DFT results

crystal  space group  case  theory  remark  result  lab value
MgCdSi2As4  I-4  -  HSE06  -  calculated smallest valence-to-conduction band separation at the same k-point 1.87 eV  -
BeSe₄Zn₃  I-42m, tetragonal  -  HSE06  -  calculated smallest valence-to-conduction band separation at the same k-point 2.98 eV; calculated band gap in the presence of spin-orbit coupling 2.83 eV  -
Ru₂TaZr(212) slab  P4/mmm, tetragonal  -  r²SCAN  -  electron work function 3.81 eV  -
Ca₇O₄₈SbSi₈Te₈  P1, triclinic  -  r2SCANh  -  cell volume per atom 11.8 Å3/atom  -
CuMg₅O₆(10-1) slab  C2/m, monoclinic  -  r²SCAN  -  surface formation energy 0.87 J/m^2  -
Nb₂Pd₃Se₈  Pbam, orthorhombic  neutral v_Se  r²SCAN  -  change in total cell magnetization due to one vacancy 0.00 μ_B  -
Cl₆IrNi  P-31c, trigonal  -  r2SCAN+rVV10  -  shear modulus G 16 GPa; elastic modulus (E) 40 GPa  -
SnTe₅(101) slab  C2, monoclinic  -  r²SCAN  -  electron work function 4.55 eV  -
Cu2CdSiSeS3  Cm  -  HSE06  -  calculated energy gap 2.10 eV  -
SbSiTe₃  R-3, rhombohedral  -  r2SCAN+D4  -  crystal density 5.40 g/cc; formation energy ΔE_cp relative to the most competing phases -24 meV per atom  -
GeMoZr(210) slab  Pnma, orthorhombic  -  RPBE  on (210), next to Mo and Zr  RPBE activation energy for N₂* dissociation 0.88 eV; RPBE energy of N₂ fragments coadsorbed on neighboring sites -1.36 eV  -
AgCoZr₄(103) slab  P4/mmm, tetragonal  -  r²SCAN  -  surface formation energy 1.69 J/m^2  -
Ir₂Mn  C2/m, monoclinic  -  r²SCAN  -  cell volume per atom 14.0 Å3/atom  -
La4Ge3Sb  Cmmm  (110) surface  r²SCAN  perhaps lowered by a distortion  surface formation energy 0.54 J/m^2  -
NiO₄Se(111) slab  Cmcm, orthorhombic  -  r2SCAN+U+rVV10  -  surface formation energy 0.86 J/m^2  -
BaCoNd₂O₅  Immm, orthorhombic  -  r2SCAN+U  4f moments left out  maximum local magnetic moment 2.47 μ_B; J_s 0.00 T; FM stabilisation energy against the most favourable competing order -50 meV per magnetic atom  ordered moment = 3.08 μB (for Co, 1.5 K, neutron powder diffraction)